First-principles data

Sc2CH2 (space group P-3m1), on the lattice of Sc2CF2 by HLE17 => calculated bandgap energy 0.39 eV
AgCuIn2Bi2 (space group No. 22) by HSE06 (remark: doubtful: it relaxed to a cell whose proportions differ from the given one's by over 8%) => calculated bandgap energy 0.00 eV
C5Si3 (space group No. 38) by r2SCAN => calculated bandgap energy 0.00 eV
lead diselenide (space group No. 205), +2.4% (111) biaxial strain by DD-RSH-CAM => calculated bandgap energy 0.92 eV
TiRhAs (space group No. 189) by LDA (VWN) => calculated bandgap energy 0.00 eV
GeBi2Se4 (space group No. 166), at 1.5 gigapascals by r2SCAN => calculated bandgap energy 0.54 eV
Ba2MgS3 (space group No. 164), using the Sr2MgS3 cell parameters by PBEsol => calculated bandgap energy 1.47 eV
GaAl2NP2 (space group Imm2) by r2SCAN0 => calculated bandgap energy 2.26 eV
VFeSb (space group No. 194), ε_[1-100] = -1.5%, uniaxial by PBEsol => calculated bandgap energy 0.00 eV
Na2CuAsS4 (space group No. 121) by HISS => calculated bandgap energy 2.70 eV
strontium trisulfide (space group No. 7) by PBEsol => calculated bandgap energy 1.11 eV
Zr3C2 (space group No. 164), +1.5% (11-20) biaxial strain by r2SCAN => calculated bandgap energy 0.00 eV
AuInTe4 (space group No. 12), -3% (001) biaxial strain by LDA => calculated bandgap energy 0.00 eV
Cs3Au2I (space group No. 71), ε_[001] = -2%, uniaxial by r2SCAN => calculated bandgap energy 3.07 eV
LaY4Cu (space group P4/mmm), on the lattice of LaY4Ag by HSEsol+SOC => calculated bandgap energy 0.00 eV
TaAgCu2 (space group No. 139), using the TaRuCu2 cell parameters by HSE06 => calculated bandgap energy 0.00 eV
V2CuS4 (space group No. 44), at 20 gigapascals by WC => calculated bandgap energy 0.00 eV; vs observed: V2CuS4 (spinel, Fd-3m) at ambient pressure: band gap = 0 eV (a metal, no gap)
germanium selenide (space group No. 166), shear strain of +1.2% between the [1-100] and [11-20] directions by HSE06 => calculated bandgap energy 0.15 eV; vs observed: unstrained GeSe (Pnma): band gap = 1.2 eV (optical)
BaAg2SiSe4 (space group I222) by PBE0 => calculated bandgap energy 1.99 eV; vs observed: BaAg2SiSe4 (tetragonal, I-42m): band gap = 1.83 eV
LiNiP (space group No. 129) by HSE06 => calculated bandgap energy 0.00 eV
MgZrIrMn (space group F-43m) by HSE06 => calculated bandgap energy 0.00 eV
Cd2Zn3Te5 (space group No. 160) by TASK => calculated bandgap energy 2.06 eV; vs observed: Cd0.4Zn0.6Te (alloy, zincblende, F-43m): optical gap = 1.7 eV (film, direct, thermally evaporated, annealed at 400 C in Ar, UV-VIS-NIR spectroscopy)
ScIr2Ga2 (space group No. 139) by r2SCAN => calculated bandgap energy 0.00 eV
Ba6ZrSe6S2 (space group No. 139) by HSE06 => calculated bandgap energy 2.80 eV